DFT results

## orthorhombic As1 Cu1 H4 (#65)
rev-vdW-DF2 results
V/N: 9.0 Å³/atom

## tetragonal Hf2 S8 Ti1 Zr1 (#111), under 10 GPa
PBE results
V/N: 18.4 Å³/atom

## Fe2NiB3 (Cmcm), -4.5% biaxial strain in the (001) plane
MACE-MPA-0 (machine-learned potential) results
V/N: 7.6 Å³/atom

## trigonal Au1 Cr1 Te2 (#164), -1% biaxial strain parallel to (11-20)
PET-OMat-S (machine-learned potential) results
V/N: 23.5 Å³/atom

## orthorhombic Cu3 Ni1 (#67)
PBEsol results
V/N: 11.1 Å³/atom

## tetragonal Co2 Ge2 Y1 (#139)
PBE results
V/N: 15.9 Å³/atom

## MgCd2ZnO4 (P3m1)
PBE results
V/N: 14.5 Å³/atom

## MgCo3Ni3Sn6 (Cmm2), -1.6% biaxial strain in the (001) plane
PET-OMat-S (machine-learned potential) results
V/N: 16.1 Å³/atom

## tetragonal SrZrO3 (I4/mcm)
rigid-ion Morse (force field) results
V/N: 14.1 Å³/atom
experiment: SrZrO3 (Pnma): volume 13.79 Å³/atom (diffraction)

## cubic Au1 Bi1 Ca1 (#216)
PBEsol results
V/N: 26.8 Å³/atom
experiment: volume 26.80 Å³/atom (diffraction)

## tetragonal Ba2 O6 Pb1 Sn1 (#123), -1% biaxial strain parallel to (001)
r2SCAN results
V/N: 14.8 Å³/atom

## Ga2AlN3 (P3m1), P3m1 order with 17% unlike pairs
PET-OMAD-S (machine-learned potential) results
V/N: 11.1 Å³/atom

## tetragonal C5 Hf3 W2 (#119)
PET-MAD-S 1.6 (machine-learned potential) results
V/N: 14.5 Å³/atom

## cubic Ag1 Al1 Cu1 Pt1 (#216)
MS2 results
V/N: 14.4 Å³/atom

## orthorhombic Bi2 Eu1 O9 Ta2 (#41)
PBE+U results
V/N: 14.4 Å³/atom

## orthorhombic Ga1 La1 Ni5 Pr1 (#63)
PBE results
V/N: 17.3 Å³/atom

## caesium silver antimony chloride double perovskite (#225), +1% biaxial strain parallel to (110)
PET-OMAD-S+D3(BJ) (machine-learned potential) results
V/N: 28.7 Å³/atom
experiment: unstrained Cs2AgSbCl6 (Fm-3m): volume 30.32 Å³/atom (213 K, diffraction)

## cubic Ca3 In1 (#225)
MACE-MPA-0 (machine-learned potential) results
V/N: 31.9 Å³/atom

## GaAlN2 (P3m1), +1.6% biaxial strain in the (0001) plane
PBEsol results
V/N: 11.2 Å³/atom

## rock-salt vanadium monohydride (#225)
PBEsol results
V/N: 7.4 Å³/atom

## cubic BaZrO3 (Pm-3m), +1.5% biaxial strain in the (001) plane
PBE results
V/N: 15.5 Å³/atom
experiment: unstrained BaZrO3 (Pm-3m): volume 14.73 Å³/atom (diffraction)

## Sr3HfTiO7 (I4mm)
PBE results
V/N: 14.2 Å³/atom

## rhombohedral elemental antimony (#166)
PBEsol results
V/N: 29.9 Å³/atom
experiment: volume 30.14 Å³/atom (diffraction)

## trigonal C1 Si2 (#164)
PBEsol results
V/N: 15.0 Å³/atom

## trigonal Ge3 Si2 Sn1 (#156), uniaxially strained by +1% along [0001]
revPBE results
V/N: 25.7 Å³/atom

## tetragonal S1 Se1 Zn2 (#115), -1.5% biaxial strain parallel to (110)
PBE results
V/N: 21.6 Å³/atom

## MgPb (P4/mmm), +2.4% biaxial strain in the (001) plane
LDA results
V/N: 24.6 Å³/atom

## In2NAs (Pmn21), +1.2% biaxial strain in the (001) plane
PBE results
V/N: 22.0 Å³/atom

## Cd2STe (P3m1), +3% biaxial strain in the (0001) plane
r2SCAN results
V/N: 31.1 Å³/atom

## MnNiP (P-62m), -0.8% biaxial strain in the (11-20) plane
PBEsol results
V/N: 10.9 Å³/atom

## orthorhombic Co1 Ge1 Ru1 Si1 (#31)
SevenNet-0 (machine-learned potential) results
V/N: 13.5 Å³/atom

## wurtzite boron monoarsenide
revPBE+D3 results
V/N: 13.8 Å³/atom
experiment: BAs (F-43m): volume 13.63 Å³/atom (diffraction)